Within PET-MAD-S 1.6 (machine-learned potential), SnPb3S2Se2 [Cmmm] (under 6 GPa pressure) is found to have a lowest optical phonon at the zone centre (negative if imaginary) of -51.22 cm⁻¹.
Within PBEsol, Pt2ZnGa2 [P-3m1] is found to have a resistivity at 300 K of 11 μΩ cm.
Ag2CuIn [P4/mmm] was studied in vdW-DF-cx, where its volume equals 17 Å³ per atom.
Zn3Hg2S3Te2 [R3m] was studied in r²SCAN+SOC (remark: doubtful: it includes the strain energy of another functional's geometry), where its formation energy equals -0.5 eV per atom.
Sb3AsO4F4 [P1] was studied in LDA (remark: doubtful: it includes the strain energy of another functional's geometry), where its formation energy equals -2.0 eV per atom.
Within HSE06, YAl3C3 [P63/mmc] (on the lattice of ScAl3C3) is found to have a theoretical band gap of 0.5 eV.
GaSc2YC [P4/mmm] was studied in r²SCAN, where its density of states within about 0.2 eV of the Fermi level equals 0.152 states/eV per atom.
Y2Sc2CSb2 [I4/mmm] was studied in PBEsol, where its formation energy equals -1.0 eV per atom.
Within HSE06, CaSnSb2O8 [Cmmm] is found to have a density of 5.927 g/cm³, a mean distance to the nearest neighbour of 2.001 Å, a lattice constant a of 7.013 Å, a lattice constant b of 6.642 Å, a lattice constant c of 6.379 Å and a β of the conventional cell of 89.99 °.
SiGe [P3m1] (at 3 GPa) was studied in r²SCAN, where its theoretical band gap equals 0.7 eV. In the lab, Si0.5Ge0.5 (alloy, amorphous) shows an optical gap of 1.43 eV (film, hydrogenated a-Si,Ge:H, about 50 at.% Ge, magnetron sputtered, Tauc plot).
KRbBr2 [Fm-3m] (lattice fixed to that of RbKCl2) was studied in PET-MAD-S 1.6 (machine-learned potential) (remark: without LO-TO splitting), where its highest zone-center phonon frequency equals 124 cm⁻¹.
CsKRb2Li4Te4 [I4mm] was studied in r²SCAN, where its mean electron effective mass equals 0.27 electron masses.
GaAl3P2Bi2 [R3m] was studied in N12, where its formation energy equals 0.0 eV per atom.
Li2MgSiTe4 [I-42m] (-1% [100] uniaxial strain) was studied in MACE-MPA-0 (machine-learned potential), where its volume equals 31 Å³ per atom.
ZnGePAs [R3m] was studied in PBEsol, where its density of states within about 0.2 eV of the Fermi level equals 0.082 states/eV per atom, its shear modulus (Hill average) equals 37.13 GPa, its Young's modulus (Hill average) equals 94.75 GPa, its elastic constant C11 equals 132.7 GPa, its elastic constant C12 equals 57.95 GPa and its elastic constant C13 equals 30.61 GPa.
Within r²SCAN+D3(BJ), Pd3Pt3Ag2 [P2/m] is found to have a density of states within about 0.4 eV of the Fermi level of 1.094 states/eV per atom and an energy of mixing from Pt3Ag and Pd3Ag in the R-3m structure of -18.74 meV/atom.
Within r²SCAN, AlRhTa [Imma] is found to have a lowest optical phonon at the zone centre (negative if imaginary) of 51.81 cm⁻¹.
Within HLE17, Hf2TaIrO8 [Cmm2] is found to have a theoretical smallest direct gap of 1.237 eV.
AlLaCa2N [P4/mmm] was studied in r²SCAN+SOC, where its theoretical band gap equals 0.0 eV.
In [Cmcm] was studied in SG4, where its volume equals 26 Å³ per atom. When In (I4/mmm) is measured, the volume is 25.49 Å³/atom (diffraction).
Al2MnV [F-43m] (-2% [110] uniaxial strain) was studied in HLE17 (remark: doubtful: the gap is so narrow that the bands may be crossed or inverted), where its theoretical band gap equals 0.0 eV.
Within MACE-MPA-0 (machine-learned potential), TaRuVO6 [P4_2nm] is found to have a volume of 11 Å³ per atom.
Within vdW-DF-C09, RhCdF6 [R-3] (lattice fixed to that of HgRhF6) is found to have a net magnetic moment of 0.1 μB per atom.
Within r²SCAN, HfK2Cl2I4 [C2/m] (-1.2% [001] uniaxial strain) is found to have a mean electronic relative permittivity of 3.513 and a long-wavelength refractive index (mean over directions) of 1.874.
WLaN3 [Cmcm] was studied in r²SCAN, where its static dielectric constant equals 21.
Within r²SCAN, MgK2SiS4 [I-42m] is found to have a formation energy of -1.4 eV per atom.
Within rVV10, TlIn3H4Se4 [P1] (on the lattice of TlIn3H4S4) is found to have a theoretical band gap of 1.4 eV.
Within r²SCAN, CaRhO6Cl [P312] is found to have a static dielectric constant of 15.
CoLaP [I4_1md] (lattice fixed to that of LaRhP) was studied in LDA, where its net magnetic moment equals 0.0 μB per atom.
Ca4AsP11 [P1] ((100) plane strained biaxially by +2%) was studied in PBEsol, where its volume equals 22 Å³ per atom.
Ge3SeTe2 [P3m1] ((0001) plane strained biaxially by +1.2%) was studied in HSE06, where its strain normal to the (0001) plane equals -1.281 %.
zincblende BeS ((111) plane strained biaxially by -2%) was studied in GAM, where its energy relative to the unstrained cell equals 8.809 meV/atom and its mean in-plane stress, positive in tension equals -4.622 GPa.